Computed values

compound, symmetry, case, theory, remark, result, experiment
LaCoAl4, Pmma, -, r2SCAN, -, energy cost of the most favourable interchange of two atoms of different species 2.50 eV, -
thallium indium diselenide, #140, -, HSE06+D3, -, volume 26.6 Å³ per atom, volume = 27.77 Å³/atom (diffraction)
BaSr₂RhO₅ (001), #71, -, r2SCAN, -, surface energy σ 1.09 J/m², -
Mg2OSe, P4/nmm, -, HSE06, -, computed band-gap energy 3.79 eV, -
indium gallium zinc oxide, #160, -, r2SCAN, -, net spin moment 0.00 μB per atom, -
Nd₃GaO₆, #36, -, r2SCAN, 4f moments left out, net spin moment 0.00 μB per atom, -
Y₃InO₆, #148, -, r2SCAN, -, bulk elastic modulus 153 GPa, -
Sc₃TiO₆, #206, -, "r2SCAN, Reuss's bound at 300 K", -, r2SCAN Reuss-averaged bulk modulus at 300 K 179.9 GPa, -
Y₁₅CrAu₁₆, #225, -, r2SCAN, -, volume 22.7 Å³ per atom, -
monoclinic Ta₆S (100), -, -, r2SCAN, -, surface energy σ 2.24 J/m², -
Li₄Ag₄In, #139, -, r2SCAN, -, net spin moment 0.00 μB per atom, -
magnesium, #194, non-spin-polarized, r2SCAN, -, ρ 1.72 g/cm3; cohesive energy of the solid 1.63 eV/atom; density of states at the Fermi level 0.414 per eV per atom, "Mg (hcp, P63/mmc): density = 1.738 g/cm³ (293 K), cohesive energy = 1.52 eV per atom"